PBE+D3 gives orthorhombic magnesium metasilicate (space group No. 44) (starting from the monoclinic Cm structure) a formation energy of -2.61 eV per atom. Experimentally, MgSiO3 (α1) has a formation enthalpy of -1548.9 kJ/mol, or -3.2107 eV/atom (298 K). rev-vdW-DF2 predicts that AlBN2 (space group Cm) has a formation energy of -1.07 eV per atom. r²SCAN predicts that orthorhombic Ta2NbGe6 (space group No. 21) (remark: doubtful: it includes the strain energy of another functional's geometry) has a formation energy of -0.25 eV per atom. GGA-PBEsol predicts that magnesium aluminate spinel has a formation energy of -3.05 eV per atom. When MgAl2O4 (Fd-3m) is measured, the formation enthalpy is -553.1 kcal/mol, or -3.426 eV/atom (spinel, 298.15 K, equilibrium). PBE+D3 predicts that cubic In3Te4 (space group No. 227) has a formation energy of -0.25 eV per atom. PW91 predicts that monoclinic LuGa3O6 (space group No. 8) (remark: doubtful: it includes the strain energy of another functional's geometry) has a formation energy of -2.21 eV per atom. WC predicts that cubic rubidium cadmium bromide (space group No. 221) (remark: doubtful: it includes the strain energy of another functional's geometry) has a formation energy of -1.31 eV per atom. As measured, RbCdBr3 (Pnma) has a formation enthalpy of -727 kJ/mol (by solution calorimetry). rev-vdW-DF2 predicts that trigonal PdWTe4 (space group No. 164) has a formation energy of 0.03 eV per atom. DFT-LDA gives rhombohedral GaAlO3 (space group No. 148) (ordered, space group R-3, 38% unlike pairs) (remark: doubtful: it includes the strain energy of another functional's geometry) a formation energy of -2.93 eV per atom. r2SCAN+D3(BJ) gives rhombohedral SnSTe (space group No. 160) a formation energy of -0.06 eV per atom. GGA-PBE predicts that orthorhombic ordered Mg0.4Cd0.6O (space group No. 44) (remark: doubtful: it includes the strain energy of another functional's geometry) has a formation energy of -1.58 eV per atom. GGA-PBEsol gives trigonal MgHgZn2S4 (space group No. 156) (remark: doubtful: it includes the strain energy of another functional's geometry) a formation energy of -0.79 eV per atom. GGA-PBEsol gives cubic WGe (space group No. 198) a formation energy of 0.05 eV per atom. GGA-PBEsol gives Ag3Au3Sn2 (space group Pm) a formation energy of -0.10 eV per atom. PBE+D3(BJ) gives rhombohedral ScBi2SbTe6 (space group No. 160) a formation energy of -0.43 eV per atom. r²SCAN gives Ga6O (space group R-3m) a formation energy of -0.38 eV per atom. PBE+D3 predicts that monoclinic Al2SiO5 (space group No. 15) has a formation energy of -2.89 eV per atom. In the lab, Al2SiO5 (sillimanite, Pnma) shows a formation enthalpy of -2586.1 kJ/mol (298.15 K). SevenNet-0 (machine-learned potential) gives orthorhombic SiSnGe2O8 (space group No. 65) a formation energy of -1.85 eV per atom. r²SCAN gives orthorhombic MgSnAs2 (space group No. 46) (remark: doubtful: it includes the strain energy of another functional's geometry) a formation energy of -0.09 eV per atom. GGA-PBE gives cubic Ni2InSn (space group No. 225) a formation energy of -0.06 eV per atom. GGA-PBE predicts that rhombohedral K6InAuS4 (space group No. 148) (remark: doubtful: it includes the strain energy of another functional's geometry) has a formation energy of -0.84 eV per atom. GGA-PBE predicts that tetragonal SiTa (space group No. 119) has a formation energy of 0.15 eV per atom. GGA-PBEsol predicts that tetragonal TiWRu2 (space group No. 123) has a formation energy of -0.27 eV per atom. GGA-PBEsol gives a freestanding sheet of copper(II) selenide a formation energy of -0.03 eV per atom. GGA-PBE predicts that TiNb3Ru4 (space group P4/mmm) has a formation energy of -0.33 eV per atom. GGA-PBE predicts that rhombohedral Ti2Ru4PtAl3 (space group No. 160) has a formation energy of -0.84 eV per atom. GGA-PBE gives trigonal SrCd2PSb (space group No. 156) (remark: doubtful: it includes the strain energy of another functional's geometry) a formation energy of -0.52 eV per atom. GGA-PBEsol predicts that paraelectric lithium niobate (remark: doubtful: it includes the strain energy of another functional's geometry) has a formation energy of -2.61 eV per atom. As measured, LiNbO3 (rhombohedral, R3c) has a formation enthalpy of -1342 kJ/mol (powder, 298 K, oxide melt solution calorimetry with thermochemical cycle). DFT-LDA predicts that ScAl3N4 (space group P-43m) has a formation energy of -1.73 eV per atom. r²SCAN gives orthorhombic TaIrO4 (space group No. 65) a formation energy of -2.01 eV per atom. revPBE predicts that tetragonal CuAuRe2O8 (space group No. 82) (remark: doubtful: it includes the strain energy of another functional's geometry) has a formation energy of -0.90 eV per atom. MACE-MPA-0 (machine-learned potential) gives cubic SnPb3Ge4 (space group No. 215) a formation energy of 0.20 eV per atom.